Compound; Space group; System; expt.; Method; Remark; Result
NbRu7; #187; -; -; r²SCAN+D3(BJ); -; electronic DOS in a window of about ±0.2 eV centered on the Fermi energy 0.828 states/eV per atom
Ga2H2IBr3; #156; -; -; optB88-vdW; -; electronic DOS in a window of about ±0.2 eV centered on the Fermi energy 0.547 states/eV per atom
TiTa2Nb3; P4/mmm; on the lattice of TiTa2Mo3; -; r²SCAN+SOC; -; electronic DOS in a window of about ±0.2 eV centered on the Fermi energy 1.433 states/eV per atom
BaSrSc4In2Ga2; Amm2; -; -; r²SCAN; -; electronic DOS in a window of about ±0.2 eV centered on the Fermi energy 1.015 states/eV per atom
TaPdGe2; #129; on the lattice of TaCuGe2; -; GGA-PBEsol; -; electronic DOS in a window of about ±0.2 eV centered on the Fermi energy 0.486 states/eV per atom
HfPdNi2Ge2; P4mm; +3% biaxial strain in the (001) plane, other dimensions held; -; GGA-PBEsol; -; "electronic DOS in a window of about ±0.2 eV centered on the Fermi energy 1.025 states/eV per atom; free-carrier plasma energy averaged over all directions 3.498 eV; bare in-plane plasma frequency ωp,ab 3.830 eV; direction-averaged resistivity scaling figure of merit (ρ0λ) 11.21 10⁻¹⁶ Ω m²; resistivity–mean free path product in the basal plane 9.723 10⁻¹⁶ Ω m²; ρ0λ along c 16.14 10⁻¹⁶ Ω m²"
Sr2Cr3As2O2; #119; -1% biaxial strain in the (001) plane; unstrained Sr2Cr3As2O2 (I4/mmm): ordered moment 3.34 μB (for Cr, neutron powder diffraction); GGA-PBEsol; -; "electronic DOS in a window of about ±0.2 eV centered on the Fermi energy 0.554 states/eV per atom; spin polarisation near the Fermi level 49.45 %; largest on-site spin moment 2.686 μB; energy relative to the unstrained structure 1.717 meV per atom; avg. in-plane stress (+ = tension) -1.380 GPa"
Si3C; #12; -1.5% biaxial strain in the (001) plane; -; HSE; -; "electronic DOS in a window of about ±0.2 eV centered on the Fermi energy 0.128 states/eV per atom; energy relative to the unstrained structure 4.324 meV per atom; avg. in-plane stress (+ = tension) -3.032 GPa"
L21 NbNi2Ga; -; -; -; HSE; -; "electronic DOS in a window of about ±0.2 eV centered on the Fermi energy 0.365 states/eV per atom; average Fermi velocity 4.939 10⁵ m/s"
CrIr; #51; -; -; r²SCAN; -; "electronic DOS in a window of about ±0.2 eV centered on the Fermi energy 0.843 states/eV per atom; average Fermi velocity 3.970 10⁵ m/s"
Fe3Al; Fm-3m; +1% biaxial strain in the (001) plane; unstrained Fe3Al (Fm-3m): ordered moment 1.5 μB (for Fe); r²SCAN; -; "electronic DOS in a window of about ±0.2 eV centered on the Fermi energy 0.678 states/eV per atom; average Fermi velocity 3.864 10⁵ m/s; spin polarisation near the Fermi level -50.12 %; largest on-site spin moment 2.632 μB; energy relative to the unstrained structure -7.131 meV per atom; avg. in-plane stress (+ = tension) -4.317 GPa"
IrCd2; Fm-3m; -; -; r²SCAN+rVV10; -; "electronic DOS in a window of about ±0.2 eV centered on the Fermi energy 0.395 states/eV per atom; average Fermi velocity 6.535 10⁵ m/s; free-carrier plasma energy averaged over all directions 5.171 eV; direction-averaged resistivity scaling figure of merit (ρ0λ) 14.68 10⁻¹⁶ Ω m²"
LaScSbTe; R3m; on the lattice of LaYSbTe; -; MS1; -; "electronic DOS in a window of about ±0.2 eV centered on the Fermi energy 0.499 states/eV per atom; average Fermi velocity 5.095 10⁵ m/s"
Ca2Pd3As; R-3m; -; -; TM; -; electronic DOS in a window of about ±0.2 eV centered on the Fermi energy 0.460 states/eV per atom
Ta2Al; #139; -; -; HSE; -; "electronic DOS in a window of about ±0.2 eV centered on the Fermi energy 0.715 states/eV per atom; average Fermi velocity 4.027 10⁵ m/s"
Ir2CuZn; #12; -; -; AM05; -; "electronic DOS in a window of about ±0.2 eV centered on the Fermi energy 0.903 states/eV per atom; average Fermi velocity 3.238 10⁵ m/s"
Ta7Al; #65; -; -; N12; doubtful: the average over energy may be far from the value at the Fermi level itself, and can even change the other way; electronic DOS in a window of about ±0.2 eV centered on the Fermi energy 1.152 states/eV per atom
HfNbMo2; #6; -; -; DFT-LDA; -; "electronic DOS in a window of about ±0.2 eV centered on the Fermi energy 0.933 states/eV per atom; average Fermi velocity 4.683 10⁵ m/s"
NiCu2Zn; #123; -; -; TM; -; "electronic DOS in a window of about ±0.2 eV centered on the Fermi energy 0.279 states/eV per atom; average Fermi velocity 6.605 10⁵ m/s"
TaBTe; #166; -; -; rVV10; -; "electronic DOS in a window of about ±0.2 eV centered on the Fermi energy 0.170 states/eV per atom; modulus of rigidity (Hill average) 49.49 GPa; modulus of elasticity (Hill average) 121.3 GPa; single-crystal elastic constant C11 236.6 GPa; single-crystal elastic constant C12 64.77 GPa; single-crystal elastic constant C13 20.62 GPa"
Zr4Cd; #139; -; -; r²SCAN; -; "electronic DOS in a window of about ±0.2 eV centered on the Fermi energy 0.935 states/eV per atom; free-carrier plasma energy averaged over all directions 3.826 eV; Drude ħω_p (c-axis component) 3.340 eV; direction-averaged resistivity scaling figure of merit (ρ0λ) 13.16 10⁻¹⁶ Ω m²; resistivity–mean free path product in the basal plane 11.28 10⁻¹⁶ Ω m²; ρ0λ along c 19.72 10⁻¹⁶ Ω m²"
MgHfPt2; Fm-3m; -; -; r²SCAN; -; "electronic DOS in a window of about ±0.2 eV centered on the Fermi energy 0.435 states/eV per atom; average Fermi velocity 8.530 10⁵ m/s; modulus of rigidity (Hill average) 44.26 GPa; modulus of elasticity (Hill average) 122.3 GPa; single-crystal elastic constant C11 201.3 GPa; single-crystal elastic constant C12 158.4 GPa"
Nb2Ru; #164; -; -; DFT-LDA; -; electronic DOS in a window of about ±0.2 eV centered on the Fermi energy 0.497 states/eV per atom
SrMgPdGe2; #119; +4.5% shear strain between [100] and [001]; -; r²SCAN; -; "electronic DOS in a window of about ±0.2 eV centered on the Fermi energy 0.307 states/eV per atom; energy relative to the unstrained structure 6.804 meV per atom; τ_shear 2.307 GPa"